Simulation summary

MgZn$_4$SeTe$_4$ in Imm2, under uniaxial strain of -2.4% in the [001] direction by DFT (LDA) => volume per atom 27 A^3/atom
FePdCu$_2$ in P4mm, under uniaxial strain of +2% in the [100] direction by PBEsol+DMFT => calculated E$_g$ 0.0 eV
CaCuNiP$_2$ in I$\bar{4}$m2 by hybrid DFT (HSE06) => calculated E$_g$ 0.0 eV
delafossite ScCuO2 in R-3m, -2.4% uniaxial strain along [0001] by rigid-ion Morse (force field) => volume per atom 13 A^3/atom [observed: unstrained ScCuO2 (R-3m): volume = 12.75 Å³/atom (diffraction)]
ordered PbSi$_{0.5}$Ge$_{1.5}$ in Cm, at 4 GPa by PET-OMat-S (machine-learned potential) => volume per atom 27 A^3/atom
2H-SiC in P63mc, +2.4% uniaxial strain along [1-100] by GFN1-xTB (tight binding) => calculated lowest direct band-gap energy E$_{dir}$ 4.167 eV [observed: unstrained SiC (cubic, F-43m): smallest direct gap = 6.0 eV (300 K)]
Cr4Ga in I4/m by DFT (LDA) (remark: doubtful: it includes the strain energy of another functional's geometry) => formation energy 0.0 eV atom⁻¹
CsK$_2$Br$_3$ in I4/mmm by DFT (r2SCAN) => electron band mass 0.40 m_0
Nb4CN in Cmmm, on the lattice of Hf4CN by DFT (r2SCAN) => nearest-neighbor distance averaged over all atoms 2.232 Å, ⟨d$_{NN}$⟩ (Nb site, 3-fold coordination) 2.258 Å
Pd$_3$TeSe$_5$ in R3 by hybrid DFT (HSE06) => calculated E$_g$ 0.0 eV
LuNbO$_4$ in P2/c by DFT-PBEsol => lowest q = 0 optical phonon frequency ν$_{opt}$ (minus sign if imaginary) 109.3 cm-1, average high-frequency dielectric constant 5.134, n$_∞$ (orientational average) 2.266
AgAlSe$_2$ in P$\bar{4}$m2 by M06-SX => calculated E$_g$ 2.0 eV [observed: AgAlSe2 (I-42d): band gap = 2.55 eV]
ZnCd$_4$S$_2$Se$_3$ in Imm2 by DD-RSH-CAM => calculated lowest direct band-gap energy E$_{dir}$ 2.184 eV
YSc$_3$O$_8$ in Cm, under biaxial strain of -1.6% in the (010) plane by DFT-PBEsol => calculated E$_g$ 3.5 eV
ordered GaAs$_{0.5}$Sb$_{0.5}$ in P3m1, at 8 GPa by DFT (r2SCAN) => volume change -9.988 %
FeB$_2$ in P6/mmm by DFT-PBEsol => net magnetic moment μ 0.2 μB/atom
SbFeO$_3$ in Pm by DFT (r2SCAN) (remark: not the ground state; without LO-TO splitting) => highest-frequency Γ mode without LO–TO splitting 656 cm-1
LuScB$_2$O$_6$ in R$\bar{3}$ by MACE-MPA-0 (machine-learned potential) => volume per atom 11 A^3/atom
GaAlAsN in Pmc21 by DFT-PBEsol (remark: without LO-TO splitting) => highest-frequency Γ mode without LO–TO splitting 551 cm-1
Zr$_2$TaNb$_5$O$_{12}$ in P1 by r2SCAN+rVV10 (remark: doubtful: it includes the strain energy of another functional's geometry) => formation energy -2.9 eV atom⁻¹
Hg2GaAl in C2/m by DFT (r2SCAN) => ⟨d$_{NN}$⟩ (Hg site, 12-fold coordination) 3.128 Å
Ga2S2Te in I41md by DFT (LDA) => formation energy -0.6 eV atom⁻¹
BeCu$_2$Br$_4$ in I$\bar{4}$2m by BEEF-vdW => calculated E$_g$ 1.9 eV
WMoGe4 in Cmmm by hybrid DFT (HSE06) (remark: doubtful: it includes the strain energy of another functional's geometry) => formation energy -0.1 eV atom⁻¹